Calculated properties

DFT-PBEsol run on SrPbZrTiO6 (space group P4mm), -3% uniaxial strain along [001] finished: volume = 13.0 Å³/atom
LAK run on cubic zirconium oxide (space group Fm-3m, No. 225), at p = 16 GPa finished: volume = 10.6 Å³/atom; vs observed: ZrO2 (Fm-3m) at ambient pressure: volume 10.99 Å³/atom (diffraction)
DFT-PBEsol run on In (space group Im-3m) finished: volume = 25.8 Å³/atom; vs observed: In (I4/mmm): volume 26.02 Å³/atom (diffraction)
DFT (LDA) run on rhombohedral ordered SnS0.75Te0.25 (space group R-3m, No. 166) finished: volume = 24.8 Å³/atom